Calculated properties

crystal	space group	case	functional	cell volume per atom [A^3/atom]	measured
zinc-blende MgO	-	-	PBEsol	12.0	MgO (Fm-3m): volume = 9.35 Å³/atom (300 K, diffraction)
VRu2Zn	Fm-3m	at 10 GPa	r2SCAN	12.8	-